First-principles data

CaSnBi2 (space group P4/mmm, tetragonal) was studied in PET-OMAD-S (machine-learned potential) (remark: without LO-TO splitting), where its highest zone-center phonon equals 152 cm⁻¹. Within PBE+D3(BJ), ZrCl4 (space group P2/c, monoclinic) (under biaxial strain of -1.2% in the (010) plane) (remark: without LO-TO splitting) is found to have a highest zone-center phonon of 399 cm⁻¹. Zr2SnTiO8 (space group I-42m, tetragonal) was studied in rigid-ion Morse (force field) (remark: without LO-TO splitting), where its highest zone-center phonon equals 862 cm⁻¹. Within DFT (PBE), Al2PSb (space group P3m1, trigonal) (at 3 GPa) (remark: without LO-TO splitting) is found to have a highest zone-center phonon of 425 cm⁻¹. Within MACE-MPA-0 (machine-learned potential), TaCrH (space group Amm2, orthorhombic) (remark: without LO-TO splitting) is found to have a highest zone-center phonon of 1399 cm⁻¹. Within DFT (PBEsol), Ga2PAs (space group P3m1, trigonal) (at 4.5 GPa) (remark: without LO-TO splitting) is found to have a highest zone-center phonon of 374 cm⁻¹. ScMg2Se3F (space group P-6m2, hexagonal) (under biaxial strain of -1.5% in the (0001) plane) was studied in DFT (PBEsol) (remark: without LO-TO splitting), where its highest zone-center phonon equals 355 cm⁻¹. Within SevenNet-l3i5 (machine-learned potential), a freestanding sheet of AuBr (both in-plane lattice constants changed by +2%) (remark: doubtful: it relaxed to a cell whose proportions differ from the given one's by over 8%; without LO-TO splitting) is found to have a highest zone-center phonon of 214 cm⁻¹. Al2NP (space group Pmc21) was studied in DFT (PBE) (remark: without LO-TO splitting), where its highest zone-center phonon equals 645 cm⁻¹. Within PET-OMAD-S (machine-learned potential), ZnSiN2 (space group P3m1, trigonal) (ε_biax = +3.6% in the (0001) plane, all other strains zero) (remark: without LO-TO splitting) is found to have a highest zone-center phonon of 966 cm⁻¹. Within DFT (PBEsol), W2Ta3 (space group Fmmm) (remark: without LO-TO splitting) is found to have a highest zone-center phonon of 194 cm⁻¹. Within DFT (PBE), 4H-Au (space group P63/mmc) (remark: without LO-TO splitting) is found to have a highest zone-center phonon of 131 cm⁻¹. In the lab, HfSiO4 (I41/amd) shows a highest zone-centre phonon of 1022 cm⁻¹ (powder, Raman spectroscopy). HfSiO4 (space group I4_1/amd, tetragonal) was studied in r2SCAN meta-GGA (remark: without LO-TO splitting), where its highest zone-center phonon equals 1026 cm⁻¹. Measurements on NiSi (Pnma) find a highest zone-centre phonon of 398 cm⁻¹ (film, Raman scattering at room temperature). Within DFT (PBE), orthorhombic NiSi (space group Pnma, orthorhombic) (uniaxial strain ∥ [001]: +1.2%) (remark: without LO-TO splitting) is found to have a highest zone-center phonon of 399 cm⁻¹. Experimentally, SiC (3-layer polytype, F-43m) has a highest zone-centre phonon of 795 cm⁻¹ (Raman). 4H-SiC was studied in Tersoff (force field) (remark: without LO-TO splitting), where its highest zone-center phonon equals 974 cm⁻¹. Sn3Ge4Si3 (space group Cm, monoclinic) was studied in PET-MAD-S 1.6 (machine-learned potential) (remark: without LO-TO splitting), where its highest zone-center phonon equals 419 cm⁻¹.